Simulation summary

[LDA (VWN)] tetragonal IrIn2 [I4/mcm]: computed bandgap energy = 0.00 eV
[HSE06] cubic LiZrRhSi [F-43m]: computed bandgap energy = 2.19 eV
[GW (G₀W₀@HSE06)] h-BN [P63/mmc], +1.5% shear strain between [0001] and [1-100]: computed bandgap energy = 6.45 eV [expt.: unstrained BN (h-BN, P63/mmc): band gap = 6.1 eV]
[HSE06] beta-NaFeO2-type ZnGeN2: computed bandgap energy = 3.28 eV [expt.: band gap = 3.42 eV (powder)]
[RS-DDH] monoclinic K3AgZn2Se4 [Cm]: computed bandgap energy = 2.71 eV
[HSE06] tetragonal MgZrN2 [I4_1/amd], -2% (001) biaxial strain: computed bandgap energy = 1.69 eV
[RS-DDH] orthorhombic ordered Cd0.5Zn0.5Te [Pmm2]: computed bandgap energy = 1.69 eV
[DD-RSH-CAM] 3R-WS2 [R3m], +2.4% uniaxial deformation along [1-100]: computed bandgap energy = 1.47 eV [expt.: unstrained WS2 (3R, R3m): optical gap = 2.07 eV]
[SOGGA11] BaPdSi2 [R-3m]: computed bandgap energy = 0.00 eV
[r2SCANh] β-cristobalite SiO2 [I-42d], +3.6% shear, axes [110] and [001]: computed bandgap energy = 7.37 eV [expt.: unstrained SiO2 (α-quartz, P3121): band gap = 8.9 eV]
[r2SCAN0] orthorhombic Tl3NbO4 [Imm2]: computed bandgap energy = 4.26 eV
[PBEsol+D3(BJ)] trigonal Mg2Be4S3Se3 [P3m1]: computed bandgap energy = 2.93 eV
[LDA (VWN)] tetragonal AgAl5 [P4/mmm]: computed bandgap energy = 0.00 eV
[HSE06+D3] monoclinic ClF [P2_1/c], at 3 gigapascals: computed bandgap energy = 3.95 eV
[r2SCAN] triclinic HfTaRh2 [P-1]: computed bandgap energy = 0.00 eV
[WC] tetragonal Ca2RhNiGe2 [P-4m2]: computed bandgap energy = 0.00 eV
[DD-PBE0] alpha-HfNBr: computed bandgap energy = 3.59 eV
[PBEsol] cubic Ni3AgN [Pm-3m], -1.5% (001) biaxial strain: computed bandgap energy = 0.00 eV
[vdW-DF3-opt2] ferroelectric NaNO2: computed bandgap energy = 2.41 eV [expt.: optical gap = 3.22 eV (77 K, optical absorption onset)]
[HSE06] ZrTaSi2 [P21/m]: computed bandgap energy = 0.00 eV
[HSE06] tetragonal CaZnAsN [P4/nmm], at the lattice parameters of CaNiAsN: computed bandgap energy = 0.00 eV
[HSE06] MgCd4Se2Te3 [R3m], at 6 GPa: computed bandgap energy = 1.39 eV
[WC] trigonal Li2TiN2 [P-3m1]: computed bandgap energy = 0.85 eV
[PBEsol0] monoclinic Zn2As2O7 [C2/m], at 15 gigapascals: computed bandgap energy = 5.53 eV
[r2SCAN] wurtzite AlSb [P6_3mc], (0001) biaxial strain, ε_∥ = +1.5%, ε_⊥ = 0: computed bandgap energy = 1.18 eV [expt.: unstrained AlSb (zincblende, F-43m): band gap = 1.58 eV (300 K)]
[PBE0] monoclinic Sr2BaCaMg2P2As2 [Cm]: computed bandgap energy = 2.43 eV
[LDA] tetragonal Sr2PtZn [P4/mmm]: computed bandgap energy = 0.00 eV
[r2SCAN] tetragonal Pd3GeSi2 [P4/mmm]: computed bandgap energy = 0.00 eV
[DD-r2SCANH] antifluorite Li2O: computed bandgap energy = 8.55 eV [expt.: band gap = 8.0 eV (single crystal)]
[HSE06] Li3TaO4 [C2/m]: computed bandgap energy = 4.07 eV [expt.: Li3TaO4 (alloy, Fm-3m): band gap = 4.65 eV]
[HSE06] monoclinic PbBrI [P2_1/m]: computed bandgap energy = 3.20 eV
[HISS] α-Co [P6_3/mmc] (remark: doubtful: it relaxed to a cell whose proportions differ from the given one's by over 8%): computed bandgap energy = 0.00 eV [expt.: band gap = 0 eV (a metal, no gap)]